DFT results

GGA-PBE predicts that TiSi2C3 (I-4m2, no. 119) (-2% biaxial strain in the (001) plane) has a V/N of 11.1 Å³/atom.
GFN1-xTB (tight binding) predicts that Ga4PN3 (P-43m) has a V/N of 15.2 Å³/atom.
r²SCAN predicts that Sn3Si5 (tin silicide) (P-43m, no. 215) (+2.4% uniaxial strain along [111]) has a V/N of 25.6 Å³/atom.
LDA predicts that Ge2HfTiO6 (Fm-3m, no. 225) has a V/N of 12.0 Å³/atom.
GGA-PBEsol gives MgZn2O3 (magnesium zinc oxide) (Cmc2_1, no. 36) (Cmc21 order with 56% unlike pairs) a V/N of 11.9 Å³/atom.
GGA-PBEsol gives K4Cl3Br (R-3m, no. 166) (+2% biaxial strain in the (0001) plane) a V/N of 32.1 Å³/atom.
rigid-ion Morse (force field) predicts that Li8SiGeO8 (Amm2, no. 38) (-1.6% uniaxial strain along [010]) has a V/N of 9.5 Å³/atom.
GGA-PBE predicts that Be2CGe (P63/mmc) has a V/N of 11.2 Å³/atom.
GGA-PBE predicts that B5NP2As2 (R3m, no. 160) has a V/N of 11.5 Å³/atom.
PET-OMat-S (machine-learned potential) predicts that GaBP2 (R3m, no. 160) (-0.8% biaxial strain in the (0001) plane) has a V/N of 15.9 Å³/atom.
PET-OMat-S (machine-learned potential) predicts that TaNbC2 (tantalum niobium carbide) (P-6m2, no. 187) (-2.4% biaxial strain in the (11-20) plane) has a V/N of 11.4 Å³/atom.
GGA-PBEsol predicts that Y2Al3N5 (yttrium aluminum nitride) (I4/mmm, no. 139) has a V/N of 11.2 Å³/atom.
r²SCAN gives face-centered cubic platinum a V/N of 15.3 Å³/atom. Experimentally, Pt (Fm-3m) has a volume of 15.09 Å³/atom (diffraction).
LAK predicts that HfRhSi (hafnium rhodium silicide) (P-62m, no. 189) has a V/N of 16.0 Å³/atom.
PET-OMat-S (machine-learned potential) gives Co2Ni3Si10 (cobalt nickel silicide) (I4/mmm, no. 139) (-3% biaxial strain in the (001) plane) a V/N of 12.8 Å³/atom.
LDA gives Cr3Ge (Pm-3m) a V/N of 11.5 Å³/atom.
PET-OMat-S (machine-learned potential) gives Ag5In3Sb4 (silver indium antimonide) (Pmm2, no. 25) a V/N of 24.6 Å³/atom.
r²SCAN gives CdCu4O5 (cadmium copper oxide) (I-4m2, no. 119) a V/N of 12.1 Å³/atom.
LDA gives In3Ga3As5Sb (Cm) a V/N of 25.7 Å³/atom.
PBE+U predicts that Cs2Fe2O3 (I213) has a V/N of 25.1 Å³/atom.
MACE-MPA-0 (machine-learned potential) gives Sn2GeSi (R3m, no. 160) a V/N of 28.3 Å³/atom.
Stillinger-Weber (force field) predicts that Zn5Se2Te3 (R3m) has a V/N of 26.1 Å³/atom.
MACE-MPA-0 (machine-learned potential) gives CuAu-ordered GaInP2 (P-4m2) a V/N of 23.8 Å³/atom.
r²SCAN gives TiC (titanium carbide) (P6_3mc, no. 186) a V/N of 11.9 Å³/atom. As measured, TiC (Fm-3m) has a volume of 10.13 Å³/atom (diffraction).